- rhombohedral Si3Ge5 in R3m: optB86b-vdW calculated minimum vertical band gap 0.534 eV
- orthorhombic Al2SrS2Se2 in Cccm: DFT-PBEsol calculated minimum vertical band gap 3.361 eV
- tetragonal La2MgSiO6 in I4/m: DFT-HSE06 calculated minimum vertical band gap 5.029 eV
- trigonal In2Sc3YN6 in P3m1, (10-10) biaxial strain, ε∥ = +4.5%, ε⊥ = 0: r2SCAN-L calculated minimum vertical band gap 1.144 eV
- triclinic Hg4Pb2Se3S3 in P1, (001) biaxial strain, ε = +1%: DFT-r2SCAN calculated minimum vertical band gap 1.604 eV
- tetragonal Al2InScN4 in P-4m2, 2.5 GPa: TASK calculated minimum vertical band gap 3.189 eV
- tetragonal MgLi2GeTe4 in I-4: PBEsol0 calculated minimum vertical band gap 2.871 eV
- trigonal IrKS2 in P-3m1: DD-r2SCANH calculated minimum vertical band gap 2.446 eV
- monoclinic Ga3AlP2Sb2 in C2, (100) biaxial strain, ε = -3%: GLLB-SC calculated minimum vertical band gap 1.934 eV
- rhombohedral PbCaSSe in R3m: DFT-PBEsol calculated minimum vertical band gap 1.440 eV
- tetragonal TlCuI4 in I-4: N12 (remark: doubtful: it relaxed to a cell whose proportions differ from the given one's by over 8%) calculated minimum vertical band gap 0.878 eV
- cubic TiCu3LiTe4 in P-43m, (111) biaxial strain, ε∥ = +4.5%, ε⊥ = 0: HSEsol+SOC calculated minimum vertical band gap 2.070 eV, strain energy 25.65 meV per atom, avg. in-plane stress (+ = tension) 3.374 GPa
- monoclinic Ga3TeSe2 in Cm, (001) biaxial strain, ε = +1%: HSE06+D3(BJ) calculated minimum vertical band gap 1.459 eV, strain energy 1.209 meV per atom, avg. in-plane stress (+ = tension) 0.727 GPa
- trigonal Al3Ga2InSb6 in P3m1, (11-20) biaxial strain, ε = +2%: EV93 calculated minimum vertical band gap 0.175 eV
- tetragonal In5P4As in I-4: DFT-HSE06 calculated minimum vertical band gap 1.167 eV
- tetragonal SnZn2GeN4 in I-4: DFT-PBEsol calculated minimum vertical band gap 0.756 eV
- trigonal Zn4BeMgS6 in P3m1, same cell size and shape as MgBeZn4Se6: PBEsol+U calculated minimum vertical band gap 2.222 eV
- C40 CrSi2 in P6222: DFT-PBEsol calculated minimum vertical band gap 0.527 eV [measured: smallest direct gap 0.67 eV (optical absorption)]
- CdZn6S7 in R3m: rMS-RPBEl calculated minimum vertical band gap 2.004 eV
- ilmenite-type ZnGeO3, (0001) biaxial strain, ε = +1.2%: DFT-HSE06 calculated minimum vertical band gap 4.423 eV
- cubic AuLi4Cl3 in Pm-3m: AM05 calculated minimum vertical band gap 3.552 eV
- tetragonal Ga2Te3 in I41md, (001) biaxial strain, ε∥ = +1.5%, ε⊥ = 0: DFT-r2SCAN calculated minimum vertical band gap 1.485 eV
- orthorhombic Hg2CdSSe2 in Cmc21: DFT-HSE06 calculated minimum vertical band gap 0.639 eV
- tetragonal Ga2AlPAs2 in I-4m2: DFT-HSE06 calculated minimum vertical band gap 2.234 eV
- Hg3MgS4 in P-43m: HISS calculated minimum vertical band gap 1.746 eV
- monoclinic SnGeSTe in Pm, (100) biaxial strain, ε = +1%: optB86b-vdW (remark: doubtful: the gap is so narrow that the bands may be crossed or inverted) calculated minimum vertical band gap 0.124 eV
- tetragonal AlLiSiSe4 in I-4: HSE12 calculated minimum vertical band gap 3.983 eV, VRH shear modulus G 18.93 GPa, Hill-averaged Young's modulus 46.98 GPa, elastic tensor component C11 48.90 GPa, elastic tensor component C12 10.70 GPa, elastic tensor component C13 27.52 GPa
- NaLa2TaS4O2 in P1: DD-r2SCANH calculated minimum vertical band gap 2.905 eV
- monoclinic PbCa2Br6 in C2/m: RS-DDH+SOC calculated minimum vertical band gap 4.639 eV
- monoclinic Cd2Cu2Ba2S5 in C2/m: DFT-r2SCAN calculated minimum vertical band gap 1.493 eV [measured: band gap 2.21 eV (UV-vis diffuse reflectance)]
- tetragonal AlIn2As2Sb in I-4m2: mBEEF calculated minimum vertical band gap 0.385 eV
- Cs2HfI6 in Fm-3m: TASK calculated minimum vertical band gap 3.278 eV